1. RbKPdC2 in P3m1: sX-LDA average volume per atom 23.8 Å^3/atom
2. CsBrF₂ in No. 166: AM05 average volume per atom 24.9 Å^3/atom
3. lanthanum aluminum germanide (LaAlGe) in No. 187: MACE-MPA-0 (machine-learned potential) average volume per atom 23.7 Å^3/atom; vs lab value: LaAlGe (I41md): volume = 23.23 Å³/atom (diffraction)
4. divanadium pentoxide (V₂O₅) in No. 43: PBEsol (remark: doubtful) average volume per atom 20.9 Å^3/atom; vs lab value: V2O5 (Pmmn): volume = 12.80 Å³/atom (292 K, diffraction)
5. SnPb₂Si in No. 160: PBEsol average volume per atom 33.8 Å^3/atom
6. CdInAsS in No. 160, +0.75% uniaxial strain along [0001]: PBEsol average volume per atom 26.6 Å^3/atom
7. In₅Al₂Sb₇ in No. 160: PBEsol average volume per atom 33.0 Å^3/atom
8. Y₃PtGa₃Si₂ in No. 189: r2SCAN+SOC average volume per atom 19.3 Å^3/atom
9. HgMg₃Te₄ in No. 38, -1% uniaxial strain along [001]: r2SCAN average volume per atom 34.1 Å^3/atom
10. Ti₂NiAu in No. 99, +1.2% biaxial strain in the (100) plane: HSE06 average volume per atom 15.2 Å^3/atom
11. Sr₂TaNbO₇ in No. 8, -4.5% biaxial strain in the (001) plane: r2SCAN average volume per atom 17.3 Å^3/atom
12. aluminium monosulfide (AlS) in No. 58: r2SCAN average volume per atom 23.2 Å^3/atom
13. RbNbTe₂ in No. 187: r2SCAN average volume per atom 29.7 Å^3/atom
14. Cd₃SeS₂ in No. 36: r2SCAN average volume per atom 26.5 Å^3/atom
15. B20 MnSi in P213, +2.25% biaxial strain in the (001) plane: PBEsol average volume per atom 11.5 Å^3/atom; vs lab value: unstrained MnSi (P213): volume = 11.82 Å³/atom (diffraction)
16. YSi2TaO8 in I-4m2: r2SCAN average volume per atom 11.0 Å^3/atom
17. Ga₄AlAs₂Sb₃ in No. 8: LDA average volume per atom 25.5 Å^3/atom
18. Ta5MoN6 in P-62m: PET-OMat-S (machine-learned potential) average volume per atom 10.8 Å^3/atom
19. PbNb₂GaSb₂ in No. 115: mBEEF average volume per atom 20.4 Å^3/atom
20. LaRu₂SiAs in No. 107, at 4 GPa: rev-vdW-DF2 average volume per atom 17.8 Å^3/atom
21. K₂CdF₆ in No. 225: LDA average volume per atom 13.8 Å^3/atom
22. MgCdHf2O6 in Amm2: PBEsol average volume per atom 11.6 Å^3/atom
23. 2H-YCuO₂ in No. 194, at 2.5 GPa: r2SCAN average volume per atom 15.0 Å^3/atom
24. HCoO2 in Cmc21: rVV10 average volume per atom 8.2 Å^3/atom; vs lab value: HCoO2 (P63/mmc): volume = 7.77 Å³/atom (diffraction)